DFT results

Formula	Symmetry	System	Method	Remark	Result	expt.
TiAgAl	P63/mmc	-	PET-OMat-S (machine-learned potential)	-	Voigt–Reuss–Hill shear modulus 54.33 GPa; Hill-averaged Young's modulus 139.3 GPa; C11 208.0 GPa; C12 77.46 GPa; C13 62.00 GPa; C33 153.7 GPa	-
WSSe	#6	uniaxial strain ∥ [001]: +2.25%	DFT-LDA	-	computed electronic band gap 1.00 eV	WSSe (P3m1): optical gap = 1.84 eV (film, 1 layer, photoluminescence band centre)
Ni3Pt4Cu intermetallic	#123	-	EAM (force field)	-	K0 210 GPa	-
NaCl-type barium monoxide	-	+3% shear, axes [001] and [110]	HSE06 hybrid DFT	doubtful	directionally averaged hole effective mass (harmonic mean) 0.963 m₀	-
YZnPb intermetallic	#194	biaxial ε∥ = -0.75%, (11-20) plane	DFT (PBEsol)	-	average volume per atom 23.1 Å^3/atom	-
PtGe	P63/mmc	-	r2SCAN meta-GGA	-	DOS within ~0.2 eV of EF 0.410 states/eV per atom	-
FeCo3Ge	Cmcm	at 4 GPa	PBEsol+DMFT	-	computed electronic band gap 0.00 eV	-
ScCrC2	P4/nmm	-	PET-OMat-S (machine-learned potential)	without LO-TO splitting	top zone-centre optical mode 1228 cm^-1	-
Ge3Bi2Te6	#166	-	vdW-DF3-opt2	doubtful: it includes the strain energy of another functional's geometry	formation energy from the elements -0.15 eV atom⁻¹	formation enthalpy = -266.9 kJ/mol (powder, 298 K, EMF of concentration cells)
Ti2Ag3 intermetallic	#63	-	DFT-LDA	doubtful: it includes the strain energy of another functional's geometry	formation energy from the elements 0.05 eV atom⁻¹	-
hafnium vanadium tin sulfide HfVSnS6	#8	-	PBEsol+DMFT	-	long-time d-shell moment in the paramagnet (maximum over sites) 0.866 μB; maximum short-time (τ = 0) d-shell moment 1.881 μB; quasiparticle mass enhancement 1.657	-
C8H6O4S2W	#2	-	SOGGA	-	directionally averaged hole effective mass (harmonic mean) 3.735 m₀	-
GeSi2O6	C222	+0.8% biaxial strain in the (001) plane	DFT (PBEsol)	doubtful	directionally averaged hole effective mass (harmonic mean) 2.759 m₀	-
V2PdAuS4	P312	+1% uniaxial strain along [0001]	DFT (PBEsol)	-	average volume per atom 15.8 Å^3/atom	-
yttrium iron carbide Y2FeC2	#12	antiferromagnetic order between adjacent (100) planes	DFT-LDA	-	DOS within ~0.2 eV of EF 0.782 states/eV per atom; maximum local spin moment 0.392 μB	-
orthorhombic silicon diselenide	-	biaxial ε∥ = -1.5%, (001) plane	MACE-MPA-0+D3(BJ) (machine-learned potential)	-	average volume per atom 27.8 Å^3/atom	unstrained SiSe2 (Ibam): volume = 28.28 Å³/atom (diffraction)
calcium iridium arsenide Ca2Ir3As4	#99	uniaxial strain ∥ [001]: +0.75%	MS2	-	computed electronic band gap 0.00 eV	-
Na3AuTe2	I4132	-	HSE06 hybrid DFT	-	average volume per atom 30.9 Å^3/atom	-
scheelite-type BaMoO4	I41/a	+1.5% uniaxial strain along [100]	DFT (PBEsol)	-	directionally averaged hole effective mass (harmonic mean) 2.980 m₀; E(ε) − E(0) 0.509 meV atom⁻¹; stress along the uniaxial loading direction (positive for tension) 0.762 GPa	-
aluminum nickel oxide AlNiO3	#161	-	HSE12s	-	computed electronic band gap 0.00 eV	-
barium gold copper germanide Ba2Au4CuGe3	#115	-	r2SCAN meta-GGA	-	computed electronic band gap 0.00 eV	-
Ti2H3Br3	Amm2	-	r2SCAN+D3(BJ)	-	DOS within ~0.2 eV of EF 0.276 states/eV per atom; spin polarization P close to the Fermi level 48.85 %; maximum local spin moment 0.217 μB	-
TiWS2Se2	#156	at the lattice parameters of WZrS2Se2	r2SCAN+rVV10	-	average nearest-neighbour interatomic distance 2.514 angstrom; mean distance d_avg of the 6 nearest atoms from the Ti site 2.454 angstrom	-
ordered Cd0.25Zn0.75Se0.75Te0.25	#46	-	PET-MAD-S 1.6+D3(BJ) (machine-learned potential)	-	formation energy from the elements -0.73 eV atom⁻¹	-